Simulation summary

GeO (space group P2_12_12_1, orthorhombic) by DFT-r2SCAN → formation energy from the elements -1.2 eV per atom; vs experiment: GeO (phase not stated): formation enthalpy = -262 kJ/mol (298 K)
Ni2P2Th (space group P4/nmm, tetragonal), (112) slab, nonmagnetic calculation by DFT-r2SCAN → work function Φ 3.8 eV
C2HfTa2 (space group Immm, orthorhombic), (010) slab by DFT-r2SCAN → work function Φ 3.9 eV
DySbTe3 (space group R3m, rhombohedral) by DFT-HSE06 (remark: 4f levels left out) → calculated lowest direct bandgap 1.10 eV, calculated SOC-corrected band gap 0.60 eV
GeTh2 (space group I4/mcm, tetragonal), (110) slab by DFT-r2SCAN → H2O adsorption energy ΔE_ads in the molecular state from r2SCAN -0.90 eV
PtRaSi3 (space group I4mm, tetragonal), (001) slab by DFT-r2SCAN → surface energy γ 0.8 J/m2
CoGa2Se4 (space group P-3m1, trigonal) by r2SCAN+rVV10 (remark: the magnetic order is undecided) → largest local moment 1.14 μ_B, μ_0M_s 0.08 T, unsigned degree of spin polarisation at EF 100 %, energy of the lowest non-ferromagnetic order relative to the ferromagnetic state 0.0 meV per magnetic atom
O6Pr3Tm (space group R-3, rhombohedral) by DFT-PBEsol → PBEsol energy gap between non-f states at the valency found in the Hubbard-I limit 3.8 eV
CuGa14AlO24 (space group P1) by DFT-r2SCAN → K0 181 GPa
O9Pb3Ti2Zr (space group Pmm2, orthorhombic), Sc replacing Ti (Sc_Ti) by the study of a defect (r2SCAN, against HSE06's band edges) → defect formation energy at mid-gap under the most favorable growth conditions -0.25 eV
ordered CuAlSe1.5S0.5 (space group C2, monoclinic), Hg replacing Al (Hg_Al) by r2SCAN, against HSE06's band edges → acceptor ionization energy ΔEA from the valence band edge 0.15 eV, deepest defect transition level, from the nearer of the VBM and CBM 0.15 eV
F4MnRb2 (space group I4/mmm, tetragonal) by r2SCAN+U+rVV10 → ρ_calc 4.12 g/cm³, energy relative to the most stable decomposition products -3 meV per atom; vs experiment: density = 3.95 g/cm³ (K2NiF4 type, 293 K, pycnometry)
pseudobrookite CoO5Ti2, (110) slab by r2SCAN+U → surface energy γ 0.9 J/m2
ordered Hg0.25Cd0.75Se (space group P-43m, cubic) by a fit to the RPA's screening (on r2SCAN's bands) → inverse screening length μ 1.15 Å⁻¹
K2PdC2 (space group P-3m1) by DFT-HSE06 → calculated band gap 2.3 eV; vs experiment: optical gap = 2.55 eV (at the absorption edge's inflection point, at an unstated temperature, by diffuse reflectance, on a powder)
InPd4Sb (space group Pnma, orthorhombic) by DFT-r2SCAN → K0 131 GPa